First-principles data

K2TaNbO6 (P4/mmm)
functional: DFT-LDA
mean atomic volume: 12.4 Å³ per atom

In3HfN4 (Pm-3m)
functional: GGA-PBEsol
mean atomic volume: 12.7 Å³ per atom

InAlN2 (R3m)
functional: r2SCAN meta-GGA
mean atomic volume: 12.9 Å³ per atom

In2PSb (P-4m2)
functional: PET-OMat-S (machine-learned potential)
mean atomic volume: 31.3 Å³ per atom

CaZrO2I2 (P4mm)
functional: PBE+D3(BJ)
mean atomic volume: 22.0 Å³ per atom

TaLi2SbO6 (R-3)
functional: SevenNet-l3i5 (machine-learned potential)
mean atomic volume: 10.9 Å³ per atom

rhombohedral LaAlO3 (R-3c)
functional: DFT-LDA
mean atomic volume: 10.5 Å³ per atom
experimental value: volume = 10.85 Å³/atom (diffraction)

ZrCo2Si2 (I4/mmm), under biaxial strain of -3% in the (110) plane
functional: r2SCAN meta-GGA
mean atomic volume: 12.7 Å³ per atom

CdHgSe2 (R3m), -2% biaxial strain in the (0001) plane
functional: GGA-PBEsol
mean atomic volume: 27.9 Å³ per atom

Ru (Fm-3m)
functional: MACE-MPA-0 (machine-learned potential)
mean atomic volume: 14.0 Å³ per atom
experimental value: Ru (P63/mmc): volume = 13.57 Å³/atom (diffraction)

Ru2NbSrSi2 (P4mm)
functional: GGA-PBE
mean atomic volume: 20.1 Å³ per atom

ReNbS2Te2 (Pmn21), under biaxial strain of +1.2% in the (001) plane
functional: DFT-LDA
mean atomic volume: 21.0 Å³ per atom